Simulation summary

## hexagonal Mg3N2 [P63/mmc]
LDA results
average volume per atom: 12.2 Å³/atom

## rhombohedral MgCdZnMoO6 [R3]
r2SCAN+D3(BJ)-ATM results
average volume per atom: 11.1 Å³/atom

## L12 ZrPt3, ε_biax = -1.5% in the (001) plane
MS-B86bl results
average volume per atom: 15.8 Å³/atom
measured: unstrained ZrPt3 (Pm-3m): volume = 15.88 Å³/atom (diffraction)

## orthorhombic Mn2CoB2 [Cmmm]
HSE06 results
average volume per atom: 9.7 Å³/atom

## rhombohedral PbHg3ZnTe5 [R3m]
PBEsol results
average volume per atom: 35.2 Å³/atom

## tetragonal SrMgPdSi2 [I-4m2]
SG4 results
average volume per atom: 19.2 Å³/atom

## Sc4Se5S [Fdd2]
PET-MAD-S 1.6 (machine-learned potential) results
average volume per atom: 23.7 Å³/atom

## tetragonal Rb2AsOF5 [I4mm]
r2SCAN+D4 results
average volume per atom: 17.1 Å³/atom

## TlNbOBr4 [C2]
r2SCAN+rVV10 results
average volume per atom: 27.0 Å³/atom

## monoclinic Cs3RbAuI2Cl [Pm]
SevenNet-l3i5 (machine-learned potential) results
average volume per atom: 51.4 Å³/atom

## monoclinic Sc2SnSe3S [Cm]
r2SCAN+SOC results
average volume per atom: 26.0 Å³/atom

## tetragonal NbPt3 [P4/mmm]
PBEsol results
average volume per atom: 15.4 Å³/atom
measured: NbPt3 (P21/m): volume = 15.35 Å³/atom (diffraction)